monoclinic CdTiVO4 [#8], keeping the MnTiVO4 lattice by DFT (r2SCAN) -> avg. NN distance rNN 1.972 Å, mean distance between the cadmium site and the 3 closest atoms 2.064 Å
NbRu5PtAl5 [I-4m2] by SevenNet-l3i5 (machine-learned potential) (remark: without LO-TO splitting) -> highest Γ-point phonon frequency 350 1/cm
trigonal Pd4In3Sn2Sb [#156] by DFT (LDA) -> calculated energy gap 0.00 eV
NiSi [Pmmm] by SevenNet-l3i5 (machine-learned potential) -> atomic volume 11.1 A^3/atom [observed: NiSi (Pnma): volume = 12.09 Å³/atom (diffraction)]
orthorhombic Ti12CO3N2 [#35], external pressure of 2.5 GPa by DFT-PBEsol -> atomic volume 12.0 A^3/atom
monoclinic KO3Br [#11], keeping the KO3Cl lattice by HSE06@PBE -> calculated energy gap 5.75 eV
trigonal MgCd2SSe2 [#156] by DFT (r2SCAN) -> atomic volume 21.3 A^3/atom
tetragonal Sc2PdAu [#123] by PET-OMat-S (machine-learned potential) -> elastic constant C44 45.02 GPa, Voigt-Reuss-Hill Poisson ratio ν_VRH 0.371, longitudinal sound speed in the polycrystalline material 4.113 km/s, transverse elastic wave velocity in the polycrystal 1.863 km/s, θD from elastic constants 234.4 K
tetragonal TiPtNiCd [#119] by BEEF-vdW -> density of electronic states g(E) within roughly 0.2 eV on either side of the Fermi level 0.786 states/eV per atom, average band velocity magnitude at EF 1.694 10⁵ m/s
tetragonal YbMn2Sn2 [#139] by MACE-MPA-0 (machine-learned potential) (remark: not the ground state) -> elastic constant C44 25.42 GPa, Voigt-Reuss-Hill Poisson ratio ν_VRH 0.263
In6S7 [P21/m], +0.75% biaxial strain in the (001) plane by MACE-MPA-0 (machine-learned potential) -> atomic volume 24.2 A^3/atom [observed: unstrained In6S7 (P21/m): volume = 22.86 Å³/atom (diffraction)]
hexagonal Zr2CoAs2 [#194] by PET-OMat-S (machine-learned potential) -> elastic constant C44 80.69 GPa, Voigt-Reuss-Hill Poisson ratio ν_VRH 0.300, longitudinal sound speed in the polycrystalline material 5.266 km/s, transverse elastic wave velocity in the polycrystal 2.814 km/s, θD from elastic constants 359.9 K